Calculated properties

r²SCAN+D3(BJ) gives an atomically thin sheet of trigonal ordered Ta<sub>0.75</sub>Nb<sub>0.25</sub>S<sub>2</sub> [P-3m1, #164] (3L) a cleaving energy of 0.47 J/m^2.
In experiments on HgTe (F-43m), the ionisation energy is 5.5 eV (photoelectric threshold). SCAN predicts that the (110) face of zinc-blende HgTe (d<sub>slab</sub> = 11.8 Å) has an ionization potential (IP) of 5.02 eV.
rev-vdW-DF2 gives a neutral molybdenum self-interstitial in trigonal NbMoSe<sub>3</sub>Te [P3m1, #156] (calculated in a cell of 24 atoms) (remark: doubtful: the average over energy may be far from the value at the Fermi level itself, and can even change the other way) an average DOS within approximately ±0.4 eV of the Fermi level of 0.532 states/eV per atom.
SevenNet-l3i5 (machine-learned potential) predicts that a neutral Si vacancy (site 2 of 6) in Pt3Ni5Si8 [Cm] (32-atom cell, from the pure elements) has a defect formation enthalpy ΔH<sub>f</sub> of 1.26 eV.
PET-OMAD-S (machine-learned potential) gives cubic ordered Sc<sub>0.25</sub>In<sub>0.75</sub>N [Pm-3m, #221] a Voigt–Reuss–Hill shear modulus of 107.9 GPa, a VRH-averaged elastic modulus E of 270.5 GPa, a ΔE<sub>mix</sub> vs. Fm-3m ScN and Fm-3m InN of 56.27 meV per atom, a ν<sub>H</sub> of 0.254, a polycrystalline longitudinal sound velocity of 6.586 km/s and a speed of sound (shear waves, polycrystal) of 3.784 km/s.
DFT-LDA predicts that a slab cut parallel to the (100) plane of In (around 8 angstroms thick, outermost indium swapped out for silver) has a calculated electronic band gap of 0.00 eV.
When the (001) surface of Al (Fm-3m) is measured, the work function is 4.41 eV (fcc, (001) face). DFT-LDA predicts that the (001) face of cubic Al [Fm-3m, #225] (d<sub>slab</sub> = 14.1 Å) has a workfunction of 4.35 eV.
GGA-PBEsol gives the (101) face of C16 Zr<sub>2</sub>Rh (d<sub>slab</sub> = 10.5 Å) an average DOS within approximately ±0.2 eV of the Fermi level of 1.258 states/eV per atom.
HSE predicts that the (100) face of tetragonal Al<sub>2</sub>GaAs<sub>3</sub> [I-4m2, #119] (d<sub>slab</sub> = 6.0 Å) has an ionization potential (IP) of 5.68 eV.
In the lab, RuSb2 (Pnnm) shows a smallest direct gap of 0.79 eV (orthorhombic marcasite-type, single crystal, along c, infrared reflectivity). rVV10 gives marcasite-type RuSb<sub>2</sub> (remark: doubtful: the gap is so narrow that the bands may be crossed or inverted) a calculated E<sub>g</sub> (direct) of 0.470 eV.
PET-OMat-S (machine-learned potential) gives monoclinic ZrTiSi<sub>2</sub>Ge<sub>2</sub> [P2, #3] an incompressibility of 116 GPa.
GGA-PBE predicts that a neutral magnesium monovacancy (site 6 of 6) in monoclinic ordered MgS<sub>0.5</sub>Se<sub>0.5</sub> [Cm, #8] (36-atom cell, chemical potentials of the pure elements) (remark: doubtful: it includes the strain energy of another functional's geometry) has a defect formation enthalpy ΔH<sub>f</sub> of 4.95 eV.
MACE-MPA-0 (machine-learned potential) predicts that tetragonal NiCuAl [I4mm, #107] has a mean atomic volume of 12.1 Å³/atom.
DFT-LDA predicts that Cl substituting for O (site 2 of 4) in Mg7ZnO8 [Cmmm] (1 in 16) has a unit-cell edge length a of 6.060 angstrom, a unit-cell edge length b of 12.08 angstrom, a lattice constant c of 4.233 angstrom, an avg. dopant–NN distance (6 neighbors) of 2.343 angstrom and a ΔV/V (per-atom volumes) of 6.830 %.
GGA-PBEsol gives the (110) surface of Sc3In2N5 [I4/mmm] (4.5 Å film) a calculated electronic band gap of 0.60 eV.
In the lab, AlN (P63mc) shows an electron affinity of 1.9 eV. RPBE gives the (10-10) surface of wurtzite AlN [P63mc] (10.8 Å film) an EA of 2.80 eV.
GGA-PBE predicts that rhombohedral Zr<sub>3</sub>CN [R3c, #161] has an average DOS within approximately ±0.4 eV of the Fermi level of 0.618 states/eV per atom.
GGA-PBE gives an atomically thin sheet of FeCl<sub>3</sub> an EA of 6.60 eV.
GGA-PBE gives neutral antisite scandium on the gallium sublattice in cubic Sc<sub>3</sub>GaC [Pm-3m, #221] (calculated in a cell of 35 atoms) an average outward breathing displacement of the defect's nearest neighbours of 0.071 angstrom and a largest host-atom relaxation distance of 0.100 angstrom.
GGA-PBE predicts that Pt substituting for Pd in L10 ZnPd [P4/mmm] (1 in 16) has a unit-cell edge length a of 2.911 angstrom, a lattice constant c of 3.412 angstrom, an avg. dopant–NN distance (12 neighbors) of 2.752 angstrom and a ΔV/V (per-atom volumes) of 0.068 %.
GGA-PBEsol gives sulfur replacing nitrogen (site 5 of 5) in monoclinic Ta<sub>4</sub>W<sub>2</sub>CN<sub>5</sub> [Pm, #6] (substitution level 1/10) an energy of substitution of 2.86 eV.
Experimentally, InP (F-43m) has an ionisation energy of 5.85 eV. PBEsol+D3(BJ) predicts that the (11-20) surface of wurtzite InP [P63mc] (8.4 Å film) has an ionization potential (IP) of 5.40 eV.
PET-OMat-S (machine-learned potential) gives the (11-20) face of rhombohedral FePd [R-3m, #166] (d<sub>slab</sub> = 5.3 Å) an E<sub>surf</sub> of 1.73 J/m^2.
PBE+D3(BJ) predicts that an atomically thin sheet of 3R-WS<sub>2</sub> (4L) has a mean nearest-neighbor separation of 2.408 angstrom, a vertical height h between the lowest and highest atoms of 21.33 angstrom and a mean interlayer d-spacing of 6.059 angstrom.